Simulation summary

Compound, Symmetry, Theory, net spin moment [Bohr magnetons per atom], observed
Sc2CrC2, "C2/m, no. 12", r²SCAN, 0.00, -
NbNi4, "Imma, no. 74", r²SCAN, 0.00, -
MnAl2, "I41/amd, no. 141", r²SCAN, 0.94, -
K2CdNpSe4, "P2/m, no. 10", r2SCAN+rVV10, 0.00, -
NaCaPuBr6, P-31c, r2SCAN+U, 0.56, -
Zr2FeCo2, Immm, r²SCAN, 0.00, -
Na3FeB4O9, "P21/m, no. 11", r2SCAN+U, 0.00, -
CrTe2, "P63/mmc, no. 194", r2SCAN+rVV10, 0.00, CrTe2 (P-3m1): saturation moment per atom 0.5667 μB
CsCoMnCl6, C2, r2SCAN+U+rVV10, 0.00, -
Nb2Pd9In, "P4/mmm, no. 123", r²SCAN, 0.04, -
Li2VSiO5, "P4/nmm, no. 129", r2SCAN+U, 0.00, -
MnNi6Al, "P4/mmm, no. 123", r²SCAN, 0.81, "Mn0.5Al0.5Ni3 (alloy, Pm-3m): saturation moment per atom 0.465 μB (Spontaneous magnetisation extrapolated to 0 K)"
VF4, P21/c, r2SCAN+U+rVV10, 0.00, -
C2H9CoNO7P2, "P-1, no. 2", r2SCAN+U+rVV10, 0.00, -
Ba2AgPuS5, "Cmc21, no. 36", r2SCAN+rVV10, 0.40, -
Sc4CoZn, C2/c, r²SCAN, 0.00, -
Ca2MnRh2, "C2/c, no. 15", r²SCAN, 0.00, -
BaCoZn2Ga, P4/mmm, r²SCAN, 0.00, -
In2UCl4F2, "C2/m, no. 12", r2SCAN+rVV10, 0.22, -
KFeRhSe3, "P-1, no. 2", r²SCAN, 0.00, -
TlPbCrCl6, "P312, no. 149", r2SCAN+U+rVV10, 0.00, -
RbPuGe2Br8, "P-1, no. 2", r2SCAN+rVV10, 0.42, -
CsNpOsO6, "Imma, no. 74", r²SCAN, 0.00, -
β-CoSn3, -, r²SCAN, 0.00, -